Simulation summary

Compound & Symmetry & Case & Theory & Remark & Result & measured \\
\hline
AsCaMn2N & Cmcm & neutral arsenic-on-nitrogen antisite, 30 atoms per supercell & HSE06 & - & theoretical max. energy gap near EF 1.366 eV; theoretical E_gap (HOMO-LUMO) 1.366 eV; total spin moment ms of the cell 0.000 Bohr magnetons; highest spin moment of any atom 3.837 Bohr magnetons & - \\
chalcopyrite As2CdSn & - & - & mTASK & - & theoretical max. energy gap near EF 0.426 eV; theoretical E_gap (HOMO-LUMO) 0.426 eV & band gap = 0.26 eV (chalcopyrite, 0 K) \\
HgMg2S4Zn & P3m1 & - & r²SCAN+D3(BJ) & - & theoretical max. energy gap near EF 1.607 eV; theoretical E_gap (HOMO-LUMO) 1.607 eV & - \\
FeO6RuSr & P312 & substitutional manganese on the iron site, substituted fraction x = 1/6 & HSEsol & - & theoretical max. energy gap near EF 1.146 eV; theoretical E_gap (HOMO-LUMO) 0.256 eV; total spin moment ms of the cell 35 Bohr magnetons; highest spin moment of any atom 2.743 Bohr magnetons & - \\
Mg2HfO4 & Fd-3m & neutral Hf vacancy, 28-atom cell & LDA & - & theoretical max. energy gap near EF 2.676 eV; theoretical E_gap (HOMO-LUMO) 2.676 eV & - \\
Mo3S5Te & - & P substituting for S (site 3 of 5) in a sheet, 1 in 15 & HSE06 & - & theoretical max. energy gap near EF 1.198 eV; theoretical E_gap (HOMO-LUMO) 0.721 eV; total spin moment ms of the cell 1 Bohr magnetons; highest spin moment of any atom 0.155 Bohr magnetons & - \\
AlGa3N4 & R3m & neutral gallium vacancy (site 2 of 3), 32 atoms per supercell & HSE06 & - & theoretical max. energy gap near EF 1.210 eV; theoretical E_gap (HOMO-LUMO) 1.210 eV; total spin moment ms of the cell 3 Bohr magnetons; highest spin moment of any atom 0.683 Bohr magnetons & Al0.25Ga0.75N (alloy, amorphous): optical gap = 4.1 eV (film, from transmission cutoff near 300 nm, UV-visible transmission) \\
Mg3CdS2Se2 & Cmm2 & neutral Se vacancy, 32-atom cell & sX-LDA & - & theoretical max. energy gap near EF 2.227 eV; theoretical E_gap (HOMO-LUMO) 2.227 eV & - \\
MgO2Zn & P3m1 & - & PBEsol & - & theoretical max. energy gap near EF 1.693 eV; theoretical E_gap (HOMO-LUMO) 1.693 eV & Mg0.5Zn0.5O (alloy): band gap = 4.5 eV (film) \\
half-Heusler FeTeTi & - & - & HSE06 & - & theoretical max. energy gap near EF 1.996 eV; theoretical E_gap (HOMO-LUMO) 1.996 eV & - \\
BrCs2I3Sn & Immm & neutral tin vacancy, 35 atoms per supercell & HSE06 & - & theoretical max. energy gap near EF 2.156 eV; highest spin moment of any atom 0.001 Bohr magnetons & - \\
BaO3Sn & Imma & - & rev-vdW-DF2 & - & theoretical max. energy gap near EF 1.022 eV; theoretical E_gap (HOMO-LUMO) 1.022 eV & BaO3Sn (perovskite, Pm-3m): band gap = 3.1 eV \\
Cs2I4Te & I4/mmm & substitutional bismuth on the tellurium site, substituted fraction x = 1/4 & HSE06 & - & theoretical max. energy gap near EF 1.820 eV; theoretical E_gap (HOMO-LUMO) 1.820 eV; total spin moment ms of the cell 1 Bohr magnetons; highest spin moment of any atom 0.436 Bohr magnetons & - \\
MgBi4O8 & P-1 & neutral Bi vacancy (site 1 of 3), 26-atom cell & HSE06 & - & theoretical max. energy gap near EF 0.766 eV; theoretical E_gap (HOMO-LUMO) 0.000 eV & - \\
Na2AgTlF6 & R3 & - & HSE06 & doubtful & theoretical max. energy gap near EF 2.701 eV & - \\
O6Pb3Ru & Cmc21 & - & r²SCANh & - & theoretical max. energy gap near EF 1.480 eV; theoretical E_gap (HOMO-LUMO) 1.480 eV; highest spin moment of any atom 0.917 Bohr magnetons & - \\
Ga3In3N8Sc2 & Cm & - & r²SCAN+D3(BJ) & - & theoretical max. energy gap near EF 1.502 eV; theoretical E_gap (HOMO-LUMO) 1.502 eV & - \\
Ga4In2SeTe5 & - & substitutional iodine on the tellurium site (site 3 of 5) in a sheet, substituted fraction x = 1/15 & r²SCAN+D4 & - & theoretical max. energy gap near EF 1.601 eV; theoretical E_gap (HOMO-LUMO) 0.000 eV & - \\
GeS2 & I-42d & substitutional rhodium on the germanium site, substituted fraction x = 1/10 & r²SCAN0 & doubtful & theoretical max. energy gap near EF 1.327 eV & undoped GeS2 (phase not stated): band gap = 3.4 eV \\
GaS & R-3m & - & LDA & - & theoretical max. energy gap near EF 1.376 eV; theoretical E_gap (HOMO-LUMO) 1.376 eV & GaS (3-layer polytype, R-3m): band gap = 2.55 eV (film, room-temperature photoluminescence) \\
chalcopyrite MgP2Si & I-42d & - & DD-RSH-CAM & - & theoretical max. energy gap near EF 2.050 eV; theoretical E_gap (HOMO-LUMO) 2.050 eV & band gap = 2.34 eV (chalcopyrite, UV-vis-NIR transmittance) \\
Rb2MnBr4 & I4/mmm & Sr substituting for Rb, 1 in 8 & M05 & - & theoretical max. energy gap near EF 4.019 eV; total spin moment ms of the cell 1 Bohr magnetons; highest spin moment of any atom 4.834 Bohr magnetons & - \\
Li5NbO5 & C2/c & - & HSE06 & - & theoretical max. energy gap near EF 5.595 eV; theoretical E_gap (HOMO-LUMO) 5.595 eV & - \\
Q-phase NaNbO3 & - & neutral oxygen vacancy (site 1 of 4), 40 atoms per supercell & r²SCAN & doubtful: a label or description may not fit the structure that was computed & theoretical max. energy gap near EF 2.604 eV & NaNbO3 (Pmc21): optical gap = 3.52 eV (at an unstated temperature, from a diffuse-reflectance Tauc plot, on a powder) \\